Computed values

GFN1-xTB (tight binding) run on NbMo2S3Se3 (No. 156) (remark: doubtful: it relaxed to a cell whose proportions differ from the given one's by over 8%; without LO-TO splitting) finished: ω_max(Γ) = 365 cm-1
LDA run on SrGa2 (No. 191) (remark: without LO-TO splitting) finished: ω_max(Γ) = 233 cm-1
PBE run on wurtzite ZnO (No. 186), -1.2% strain applied along the [0001] axis (remark: without LO-TO splitting) finished: ω_max(Γ) = 513 cm-1; vs measured: ZnO (P63mc): highest zone-centre phonon 552 cm⁻¹ (the silent B1 mode, at 10 K, by inelastic neutron scattering, on a single crystal)
PBE run on Ba2SnTiO6 (No. 225), ε_biax = -2% in the (001) plane (remark: without LO-TO splitting) finished: ω_max(Γ) = 756 cm-1
SevenNet-0 (machine-learned potential) run on ScGe2TaO6 (No. 25) (remark: without LO-TO splitting) finished: ω_max(Γ) = 823 cm-1
r2SCAN+D3(BJ) run on BPS4 (No. 23) (remark: without LO-TO splitting) finished: ω_max(Γ) = 736 cm-1
PBEsol run on ThPt2Si2 (No. 129), (001) in-plane biaxial strain of -3%, no out-of-plane cell relaxation (remark: without LO-TO splitting) finished: ω_max(Γ) = 428 cm-1
r²SCAN run on 1H-CaAlSi (P-6m2), +1% biaxial strain in the (0001) plane (remark: without LO-TO splitting) finished: ω_max(Γ) = 437 cm-1
PET-OMAD-S (machine-learned potential) run on MoPAs (No. 36) (remark: without LO-TO splitting) finished: ω_max(Γ) = 419 cm-1
PBE run on In3Sn (No. 65), ε_biax = +1.5% in the (010) plane (remark: without LO-TO splitting) finished: ω_max(Γ) = 101 cm-1
LDA run on α-SnO (No. 129), ε_biax = +1% in the (001) plane (remark: without LO-TO splitting) finished: ω_max(Γ) = 456 cm-1
GFN1-xTB (tight binding) run on InGaAlP3 (No. 156) (remark: without LO-TO splitting) finished: ω_max(Γ) = 392 cm-1